Formula; Space group; Case; Method; Result; experiment
BrClH3NSn; P1; -; rev-vdW-DF2; magnetization M 0.00 μB/atom; -
As2MgZn2; P42/nmc; -; r²SCAN; "highest principal lattice thermal conductivity (LTC) at room temperature from an r2SCAN phonon BTE calculation 1.80 W/(m·K); r2SCAN-BTE orientationally averaged lattice thermal conductivity at room temperature in the isotopically pure limit 1.77 W/(m·K); Γ_4ph/Γ_total of heat-carrying phonons at room temperature (r2SCAN, BTE) 10.9 %; phonon mean-free-path at a normalised accumulated thermal conductivity of 0.5 at room temperature (Peierls–Boltzmann equation, r²SCAN) 28.7 nm; lattice thermal conductivity along the a axis at room temperature from the Boltzmann transport equation with r2SCAN 1.80 W/(m·K); κ_ph(300 K) parallel to b from the Peierls–Boltzmann equation at the r²SCAN level 1.80 W/(m·K)"; -
AlGa3O6; R3; temperature: 300, carriers: electrons, doping: 19; r²SCAN; "thermoelectric power factor (PF) anisotropy ratio, best/worst axis, with electron doping optimised for the best axis (AMSET, T = 300 K) 1.0; peak dimensionless figure of merit for electron carriers at room temperature with an assumed phonon thermal conductivity κ_ph 0.12; electron deformation potential 10.0 eV; high-frequency dielectric constant used as input to AMSET 3.8; static relative permittivity supplied to AMSET 13.3; effective polar optical phonon energy 81 meV"; -
BiO2; P42/mnm; -; r²SCAN; cell volume per atom 15.3 Å3/atom; BiO2 (P21/m): volume 23.80 Å³/atom (298 K, diffraction)
CdCu3O4; Pm-3n; temperature: 300, grain: 50; Boltzmann equation in PET-OMat, on a structure that the potential relaxed and DFT didn't; "fractional contribution of the wave-like channel to κ_ph at room temperature from the BTE using a machine-learning potential (MLP) 10.64 %; four-phonon scattering fraction for heat-carrying phonons at room temperature (BTE, MLIP) 6.4 %; MLIP-BTE mean free path Λ_50 at 50% thermal conductivity accumulation at room temperature 19.5 nm; MLIP lattice thermal conductivity in the a direction at room temperature from the phonon BTE 5.76 W/(m·K); bb component of the lattice thermal conductivity tensor at room temperature (BTE with MLIP force constants) 5.76 W/(m·K); lattice thermal conductivity along the c axis at room temperature (BTE, MLIP) 5.76 W/(m·K)"; -
Cd3In; R-3m; -; r2SCAN+rVV10; "density 8.35 g/cc; formation energy ΔE_cp relative to the most competing phases 22 meV per atom; cohesive energy (E_coh) 1.64 eV per atom; density of states at the Fermi level 0.33 per eV per atom"; -
Y2Cu3Zn8Al6; R-3m; -; r²SCAN; r2SCAN square-wire resistivity ρ (w = 8 nm, T = 300 K) 33.5 μΩ·cm; -
As2I2SnZn2; P-4m2; temperature: 600, bands: hse06, carriers: electrons, doping: 19; strained cells' levels (r2SCAN, without spin-orbit coupling); electron deformation potential 3.0 eV; -
La2Bi4O9; C2; -; DD-r2SCANH with spin-orbit coupling; calculated electronic band gap 2.94 eV; -
C7H12(111) surface; P-1; -; r2SCAN+rVV10; γ_surf 0.11 J m⁻²; -
S6Sn3Te; C2; -; HSE06; calculated E_g^dir 0.79 eV; -
Cu2SiTe3; Cc; -; r2SCAN+rVV10; magnetization M 0.00 μB/atom; -
beta-Pt2Si; -; -; r2SCAN, from the Fermi surface; mean plasma energy ħω_p 3.95 eV; -
Na2Li2SrBi2; R-3m; -; r2SCAN+rVV10; magnetization M 0.00 μB/atom; -
Br2CZr2; P-3m1; -; r2SCAN+D4; E_f -1.46 eV per atom; -
Sb2Sn2Sr; P-3m1; -; r2SCAN+rVV10; magnetization M 0.00 μB/atom; -
BiCuMgPd; F-43m; -; r²SCAN; magnetization M 0.00 μB/atom; -
Cu2OTi3; P4132; -; r²SCAN; "second-highest principal plasma energy divided by the highest 0.99; flat-surface absorptance averaged over the solar spectrum 42 %; visible light transmission (VLT) at 10 nm film thickness 25 %; plasmonic quality factor −ε_1/ε_2 at 633 nm 0.01; reflectivity at 633 nm 53 %; polarised reflectance contrast ΔR at 633 nm 2 points"; -
Fe3Pt; Immm; -; r²SCAN; cell volume per atom 12.9 Å3/atom; Fe3Pt (Pm-3m): volume 14.49 Å³/atom (diffraction)
B2Mo(01-18) surface; R-3m; -; GGA-PBEsol; work function Φ 4.66 eV; -
MgO8SiV2; I-42d; -; r2SCAN+U; magnetization M 0.00 μB/atom; -
Be3F6H8Si6; C2; -; r²SCAN; cell volume per atom 15.8 Å3/atom; -
GeO6Si2; C2/c; -; HSE06; calculated E_g^dir 6.85 eV; -
As4CdHgSi2; I-4; -; r2SCAN with spin-orbit coupling; valley splitting Δ_v of the valence band edge at the r²SCAN level 0.000 meV; -